DFT results

[WC] Hf4AuHgC2 [P-6m2, No. 187]: computed band-gap energy = 0.00 eV
[SevenNet-l3i5 (machine-learned potential)] Ag2CuPO4 [P1, No. 1], uniaxially strained by -0.8% along [001]: V/N = 13.4 Å³/atom
[AK13] Cu2In2Te3S [C2, No. 5]: computed smallest direct gap = 0.775 eV
[PBEsol+DMFT] RhNiZnGa [F-43m, No. 216], (110) biaxial strain, ε = +2.4%: computed band-gap energy = 0.00 eV
[SCAN+rVV10] Hf3Ru2Fe [P4/mmm, No. 123], under 12 GPa pressure: net magnetization = 0.04 Bohr magnetons per atom
[RS-DDH] SrCuSeF [P4/nmm], +1.5% biaxial strain in the (001) plane, other dimensions held: computed band-gap energy = 2.45 eV; vs measured: SrCuSeF (P4/nmm): optical gap 2.8 eV (at an unstated temperature, by optical transmission, on a film)
[HSE12s] TaMnSe5 [P21/m], -0.75% uniaxial strain along [010] (remark: not the ground state): computed band-gap energy = 0.00 eV
[PBEsol] CoAg2Ni6Cu6 [Fmm2, No. 42], under 2 GPa pressure: V/N = 11.5 Å³/atom
[EAM (force field)] PdAu2 [C2/m, No. 12], -3.6% strain along [010], no Poisson relaxation: strain-induced change in total energy = 14.29 meV/atom, uniaxial normal stress (compression negative) = -8.139 GPa
[PBEsol+U+SOC] Na2ScTiS4 [P2/m, No. 10]: net magnetization = 0.12 Bohr magnetons per atom
[r2SCAN-L] InBi4Se7 [P-3m1, No. 164]: computed band-gap energy = 0.00 eV
[LDA] MnPt7Si2 [I4/mmm, No. 139]: net magnetization = 0.41 Bohr magnetons per atom
[PBEsol] β-TaNO, under 5 GPa pressure: V/N = 10.4 Å³/atom; vs measured: TaNO (P21/c) at ambient pressure: volume 10.76 Å³/atom (diffraction)
[MACE-MPA-0 (machine-learned potential)] Ni2Pd4Ge3 [Amm2, No. 38], (001) biaxial strain, ε = -2%: strain-induced change in total energy = 3.542 meV/atom, mean in-plane normal stress in the tension-positive convention = -1.822 GPa
[PBEsol] AgCu2Cl4 [P-42m, No. 111], under 1 GPa pressure: V/N = 21.7 Å³/atom
[r2SCANh] Sc2LiAgS4 [Ima2, No. 46]: computed smallest direct gap = 1.778 eV
[LDA] C26H18Se2 [P-1, No. 2] (remark: doubtful): mh* (harmonic average over directions) = 4.392 m_e
[PBEsol] AgTmSe2 [R-3m, No. 166]: heat of formation = -1.04 eV atom⁻¹
[TPSSh] GdLaO3 [P63/mmc, No. 194]: computed band-gap energy = 3.49 eV
[HSE06] NaIrS2 [P-3m1, No. 164]: incompressibility = 81 GPa
[HSE06] TiBi [P213, No. 198]: computed band-gap energy = 0.00 eV
[MEAM (force field)] VNi7 [Fm-3m, No. 225]: arithmetic mean of the Voigt and Reuss shear moduli = 87.18 GPa, VRH Young's modulus = 225.6 GPa, elastic constant C11 = 263.8 GPa, elastic constant C12 = 141.9 GPa, elastic constant C44 = 110.8 GPa, polycrystalline Poisson's ratio ν (Hill average) = 0.294
[r2SCAN] Pb2CdS2Se [Imm2, No. 44], shear strain of +2.25% between the [001] and [100] directions: mh* (harmonic average over directions) = 0.263 m_e, strain-induced change in total energy = 1.234 meV/atom, shear stress = 0.694 GPa
[SevenNet-0 (machine-learned potential)] titanium monoselenide (TiSe) [Pnma, No. 62]: V/N = 17.6 Å³/atom; vs measured: volume 17.56 Å³/atom (diffraction)